Computed values

When BaPb2Zr3O9 (barium lead zirconium oxide) [#5] is calculated with r²SCANh, the calculated energy band gap is 4.79 eV.
We ran GGA-PBEsol on the (11-20) surface of Ga3BN2P2 [P3m1] (5.0 Å film) and found that its calculated energy band gap is 1.00 eV.
When the (001) face of YCu3P2 (yttrium copper phosphide) [#12] (film thickness 19.0 Å) is calculated with HSEsol, the calculated energy band gap is 0.00 eV.
We ran HISS on the (100) face of In-Al compound In8Al [#139] (film thickness 5.1 Å) and found that its calculated energy band gap is 0.00 eV.
When copper indium telluride [#43] is calculated with LDA (remark: doubtful: the gap is so narrow that the bands may be crossed or inverted), the calculated energy band gap is 0.08 eV. In the lab, CuInTe2 (I-42d) shows a band gap of 0.96 eV.
We ran r²SCAN+rVV10 on the (100) face of Mo-Ru-Ni compound MoRu2Ni [#44] (film thickness 8.1 Å) and found that its calculated energy band gap is 0.00 eV.
When Nb2TiCN2 [#139] is calculated with EV93, the calculated energy band gap is 0.00 eV.
We ran HSE on Pd4Cu3InSn [Cm] and found that its calculated energy band gap is 0.00 eV.
When GaInCdSe2Te2 [#5] is calculated with B3LYP, the calculated energy band gap is 2.08 eV.
We ran HSE12s on the (100) face of Ta-Ni compound TaNi5 [#12] (film thickness 7.6 Å) and found that its calculated energy band gap is 0.00 eV.
We ran vdW-DF3-opt1 on Zn2HgBiI3 (zinc mercury bismuth iodide) [#6] and found that its calculated energy band gap is 0.29 eV.
When the (11-20) face of Au-Sn-Bi compound AuSnBi [#156] (film thickness 4.2 Å) is calculated with HSE, the calculated energy band gap is 0.00 eV.
When Sn2Si7C (11-20) [#160] (film thickness 5.8 Å) is calculated with HSE, the calculated energy band gap is 0.00 eV.
We ran HISS+SOC on the (11-20) face of Sr-Mg-Pd-Ag compound SrMgPdAg [#160] (film thickness 9.2 Å) and found that its calculated energy band gap is 0.00 eV.
We ran GGA-PBEsol on RuPd3Si4 [Pm] and found that its calculated energy band gap is 0.00 eV.
When the Cr-Cu compound CrCu8 [#139] is calculated with HSE, the calculated energy band gap is 0.00 eV.
When ScCdMgLiTe4 [#5] is calculated with LDA, the calculated energy band gap is 1.74 eV.
We ran r²SCAN on the (100) face of TaFeSi (tantalum iron silicide) [#62] (film thickness 12.2 Å) (remark: doubtful) and found that its calculated energy band gap is 0.00 eV.
We ran r²SCAN on ZrRh5In4 [P4/mmm] and found that its calculated energy band gap is 0.00 eV.
When CdRb2SbH (010) [#11] (film thickness 9.4 Å) is calculated with HSE, the calculated energy band gap is 1.58 eV.
We ran HSE on the (110) face of Ir-Co-Al compound IrCoAl2 [#123] (film thickness 6.2 Å) and found that its calculated energy band gap is 0.00 eV.
We ran HSE on the (100) face of Ba-Mg-Pt-Al compound BaMgPt2Al [#119] (film thickness 6.4 Å) and found that its calculated energy band gap is 0.00 eV.
When the (001) face of Pt-Cu compound Pt2Cu [#62] (film thickness 8.1 Å) is calculated with HSE, the calculated energy band gap is 0.00 eV.
When the (110) face of SrWGaO5 (strontium tungsten gallium oxide) [#15] (film thickness 10.3 Å) is calculated with GGA-PBEsol, the calculated energy band gap is 0.00 eV.
We ran GGA-PBEsol on the Co-Ni-Cu-Ru compound Co4Ni4Cu5Ru [#6] and found that its calculated energy band gap is 0.00 eV.
We ran LDA on ScBN2 (11-20) [#156] (film thickness 6.1 Å) and found that its calculated energy band gap is 1.27 eV.
We ran vdW-DF-cx on CrIr2Zn [P4/mmm] and found that its calculated energy band gap is 0.00 eV.
When a (001) film of RhPtPd4 (about 13 Å thick (on the ordered crystal's own axes)) is calculated with HSE12s, the calculated energy band gap is 0.00 eV.
We ran HSE12s on the Ta-W-Mo compound Ta4W3Mo4 [#12] and found that its calculated energy band gap is 0.00 eV.
When the (010) face of Ti5CrN6 (titanium chromium nitride) [#12] (film thickness 4.4 Å) is calculated with HSE (remark: not the ground state), the calculated energy band gap is 0.00 eV.
We ran r²SCAN+rVV10 on PtBaTeO6 [#149] and found that its calculated energy band gap is 2.65 eV.
We ran r²SCAN on the (010) face of ZrCoSi (zirconium cobalt silicide) [#11] (film thickness 3.8 Å) and found that its calculated energy band gap is 0.00 eV.